Computed values

Within r2SCAN meta-GGA, SnZrMg4O8 (P2/m, No. 10) (biaxially strained by +1.5% in the (001) plane) (remark: doubtful) is found to have a reciprocal of the direction-averaged inverse hole effective mass of 1.525 m_e.
cadmium metastannate (CdSnO3) (R32, No. 155) was studied in PBE+D3(BJ), where its Voigt–Reuss–Hill shear modulus equals 45.03 GPa, its polycrystalline Young's modulus (Hill) equals 122.3 GPa, its C11 equals 229.3 GPa, its C12 equals 146.9 GPa and its C13 equals 95.65 GPa.
Within PET-OMat-S (machine-learned potential), MgMnSe2 (P-4m2) is found to have a K0 of 46 GPa.
Within DFT (PBE), rubidium hexafluoroplatinate(IV) (Rb2PtF6) (P-3m1, No. 164) is found to have a heat of formation of -2.16 eV atom⁻¹.
Within DFT (PBEsol), CaZnC2O6 (R-3) (remark: without LO-TO splitting) is found to have a highest optical phonon frequency at Γ of 1413 cm⁻¹.
Within optB88-vdW, WMoS4 (P-6m2) (+2.25% biaxial strain in the (0001) plane, other dimensions held) is found to have a strain-induced change in total energy of 15.35 meV per atom and a mean in-plane stress σ∥ (positive = tensile) of 5.677 GPa.
TiHfPb2S6 (Pmm2, No. 25) (pressurized to 4 GPa) was studied in DFT (PBEsol), where its reciprocal of the direction-averaged inverse hole effective mass equals 0.614 m_e.
AgNaCl2 (P3m1, No. 156) was studied in DFT (PBE), where its heat of formation equals -1.14 eV atom⁻¹.
8H-SiC (P63mc) (+2% biaxial strain in the (0001) plane) was studied in DFT (PBEsol), where its volume per atom equals 10.7 Å^3/atom. As measured, unstrained SiC (8-layer polytype, P63mc) has a volume of 10.34 Å³/atom (diffraction).
A sheet of Ge2MoCrSe6 was studied in r2SCAN meta-GGA (remark: not the ground state), where its maximum atom-resolved spin moment equals 2.978 μB.
Within r²SCAN+rVV10, CuO4I (I-42m) (remark: doubtful) is found to have a density of states within about 0.2 eV of the Fermi energy of 0.214 states/eV per atom.
Co2RhRu (C2/m, No. 12) (+2% (100) biaxial strain, out-of-plane dimension fixed) was studied in DFT (PBE) (remark: doubtful), where its strain-induced change in total energy equals 15.87 meV per atom.